Simulation summary

Calculations on Li₆O₂ClI [P4/mmm] with MACE-MPA-0 (machine-learned potential) yield an elastic stiffness constant C44 of 35.46 GPa.
Calculations on TiGeO₄ [F-43m] with DFT (r2SCAN) (remark: without LO-TO splitting) yield an ω_max(Γ) of 1042 1/cm.
With DFT-LDA, we obtain for PbAs₂Se₂Te₂ [R-3m] a lowest optical-branch frequency at the BZ center (negative for an imaginary mode) of 39.71 1/cm.
With AM05, we obtain for alpha-CsCl ((001) biaxial strain, ε = -0.75%) a V/N of 34.7 Å³/atom. In the lab, unstrained CsCl (Pm-3m) shows a volume of 35.04 Å³/atom (diffraction).
With DFT (PBEsol), we obtain for LaCeLi₂Sn₂ [P-6m2] (constrained to the LaCeCu₂Sn₂ lattice) (remark: doubtful) an electronic DOS in a window of about ±0.4 eV centered on the Fermi energy of 1.216 states/eV per atom and a spin polarization near the Fermi level of 53.84 %.
Calculations on GdHgTl [P6₃/mmc] with MACE-MPA-0 (machine-learned potential) yield an arithmetic mean of the Voigt and Reuss shear moduli of 21.41 GPa, a Hill-averaged Young's modulus of 55.81 GPa, an elastic stiffness constant C11 of 82.75 GPa, an elastic stiffness constant C12 of 46.96 GPa, an elastic stiffness constant C13 of 25.94 GPa and an elastic stiffness constant C33 of 69.25 GPa.
Calculations on Sc2InAlN4 [R-3m] (+2% uniaxial strain along [0001]) with PET-OMat-S (machine-learned potential) yield a V/N of 11.3 Å³/atom.
Calculations on Hg₂SnSe₂Te [I4/mmm] with DFT-LDA yield a V/N of 24.8 Å³/atom.
Calculations on ZnSiP₂ [Ama2] with revPBE yield a ΔEf of -0.22 eV/atom. When ZnSiP2 (I-42d) is measured, the formation enthalpy is -123.9 kJ/mol.
With DFT-LDA, we obtain for SiC [P6₃/mmc] (+1% axial strain in the [11-20] direction) (remark: without LO-TO splitting) an ω_max(Γ) of 772 1/cm. In the lab, unstrained SiC (3C (zinc blende), F-43m) shows a highest zone-centre phonon of 797.5 cm⁻¹ (292 K, FTIR reflectance).
Calculations on In₃AlN₄ [Cm] ((001) biaxial strain, ε = +0.75%) with TPSS (remark: doubtful: the gap is so narrow that the bands may be inverted) yield an electron band mass of 0.05 m0.
Calculations on a sheet of CrCoSeTe with DFT (PBE) (remark: doubtful) yield a work function Φ of 4.34 eV.
Calculations on Si₄Ge₃C [P-43m] with DFT (PBEsol) yield a V/N of 18.1 Å³/atom.
With MACE-MPA-0 (machine-learned potential), we obtain for Mg₂TiO₄ [P-3m1] (constrained to the Mg₂SiO₄ lattice) (remark: without LO-TO splitting) an ω_max(Γ) of 781 1/cm. In experiments on unstrained Mg2TiO4 (alloy, Fd-3m), the highest zone-centre phonon is 728 cm⁻¹ (Raman spectroscopy).
With PBEsol+D3(BJ), we obtain for LiAuTe [Cmcm] a calculated band gap Eg of 0.00 eV.
With DFT (PBE), we obtain for Mg₆ZnS₇ [R-3m] ((0001) biaxial strain, ε = -1.5%) an electron band mass of 0.42 m0.